First-principles data

GdCuO3 (R-3c) by r2SCAN+U, with HSE06's ε∞ -> wavenumber of the highest vibrational mode at the Brillouin zone center with TO–LO splitting 663 cm-1, greatest of the three principal refractive indices 3.15
B1 SrSe by r2SCAN+rVV10 -> net spin moment 0.00 Bohr magnetons per atom
Mg2Sn2As3P (C2) by DFT-r2SCAN -> volume 27.0 A^3/atom
wurtzite MgSe (P63mc) by strained cells' levels (r2SCAN, without spin-orbit coupling) -> DP constant for holes 2.9 eV
Ca2YbO3 (P-3m1), temperature: 300, mass of: Yb, mass: 40.1 by Boltzmann equation in the hybrid HSE06, with Yb's mass set to 40.1 -> direction-averaged lattice thermal conductivity κ_lat at 300 K from the HSE06 phonon BTE with one element's atomic mass altered 18.26 W m⁻¹ K⁻¹, phonon thermal conductivity κph in the best heat-conducting direction at 300 K from HSE06 Boltzmann transport, with the mass of one atomic species altered 18.39 W m⁻¹ K⁻¹, smallest principal value of the HSE06 BTE lattice thermal conductivity tensor at 300 K with the mass of one element artificially altered 18.19 W m⁻¹ K⁻¹, κph along the most conductive direction divided by κph along the least conductive at 300 K (Peierls–Boltzmann equation, HSE06, one element's mass artificially changed) 1.01, directionally averaged lattice thermal conductivity of the isotopically pure crystal at 300 K from the Boltzmann transport equation using HSE06, with an altered atomic mass for one element 18.67 W m⁻¹ K⁻¹, mean relative phonon linewidth at 300 K (BTE, HSE06, one element's mass changed) 1.79 %
Ag2Au2In (C2/c) by DFT-r2SCAN -> spin polarization of the current (negative for minority spin) 0.00 %, minimum directional plasma frequency 6.47 eV, plasma frequency maximized over polarization directions 7.58 eV, resistivity–mean free path product 11.7 10⁻¹⁶ Ω m², ρ × λ (best axis) 10.5 10⁻¹⁶ Ω m², ρ0λ along the worst transport axis 12.9 10⁻¹⁶ Ω m²
AgInTeSe (Cc), temperature: 300, bands: hse06, carriers: holes, doping: 19 by strained cells' stresses (r2SCAN+rVV10) -> P-wave modulus (AMSET input) 66 GPa
Na2CdIn (Pmma), spin-orbit: if heavy by DFT-r2SCAN -> ρph(300 K) along the best-conducting direction (r2SCAN, SOC-corrected where applicable) 19.27 micro-ohm cm, resistivity along the most resistive direction divided by that along the least resistive (r²SCAN, any spin-orbit correction included) 1.19, phonon-limited resistivity at 77 K from the Ziman formula (r2SCAN, including any spin-orbit correction) 4.53 micro-ohm cm, temperature coefficient of the phonon-limited resistivity at 300 K (r2SCAN, with any spin-orbit correction) 0.342 % per K, r2SCAN Drude scattering time τ of electrons at 300 K, including any SOC correction 11.0 fs, bare plasma frequency from the r2SCAN functional, after any correction for spin-orbit effects 4.63 eV
AcVO4 (I4_1/amd) by r2SCAN+rVV10 -> modulus of rigidity (G) 26 GPa, Young's modulus 74 GPa
Sr2AmZrO6 (P4/mmm) by DFT-r2SCAN -> formation energy -3.21 eV per atom
Co3InSn2 (P6/mmm) by DFT-PBEsol -> bulk modulus B 140 GPa
IrGeAs (P2_1/c) by r2SCAN+rVV10 -> bulk modulus B 173 GPa
CuMg2GaS4 (I-42m), (101) surface plane by DFT-r2SCAN -> surface energy γ 0.67 J/m2
stannite Cu2CoSnS4 by DFT-r2SCAN -> volume 19.4 A^3/atom; vs experiment: volume = 19.63 Å³/atom (diffraction)
MgCdSn2P4 (I-4) by a fit to the RPA's screening (on r2SCAN's bands) -> inverse screening radius 1.18 Å⁻¹
Bi3FeO7 (P21) by r2SCAN+U -> largest atomic magnetic moment 3.89 Bohr magnetons, magnetic polarization J 0.00 T, E(lowest non-FM order) − E(FM) -35 meV per magnetic atom
Y3GaS6 (Cmc21), temperature: 300 by DFT-HSE06 -> largest principal value of the lattice thermal conductivity tensor at 300 K (HSE06, phonon BTE) 3.84 W m⁻¹ K⁻¹, direction-averaged LTC in the isotopically pure limit at 300 K (phonon BTE at the HSE06 level) 3.28 W m⁻¹ K⁻¹, proportion of heat-carrying phonon scattering due to 4-phonon interactions at 300 K (Peierls-Boltzmann equation, HSE06 hybrid functional) 4.4 %, mean free path above which phonons carry half of the heat at 300 K (Boltzmann transport, HSE06) 49.3 nm, a-axis lattice thermal conductivity at 300 K (BTE, HSE06) 3.46 W m⁻¹ K⁻¹, phononic thermal conductivity κph parallel to the crystallographic b axis at 300 K from the BTE at the HSE06 level 2.50 W m⁻¹ K⁻¹
GaAlCl4 (P2_1/c) by DFT-r2SCAN -> r2SCAN electronic dielectric constant 2.77
Li5NbO5 (P-1) by DFT-HSE06 -> formation energy -2.35 eV per atom
Gd2O3 (Ia-3) by DFT-r2SCAN -> formation energy -3.72 eV per atom; vs experiment: formation enthalpy = -1819.6 kJ/mol (298.15 K)
Zr2AlSi2 (P4/mbm) by DFT-r2SCAN -> ρ 5.13 g/cc, ΔE vs. competing phases 107 meV atom⁻¹, cohesive energy 5.55 eV per atom, density of states at the Fermi level 0.74 per eV per atom
Sr4SeS3 (C2/m), (101) surface plane by r2SCAN+rVV10 -> surface energy γ 0.55 J/m2
MgBe2Te3 (Cc) by DFT-HSE06 -> calculated bandgap energy 2.75 eV
SmRuGe (P4/nmm) by DFT-r2SCAN -> formation energy -0.75 eV per atom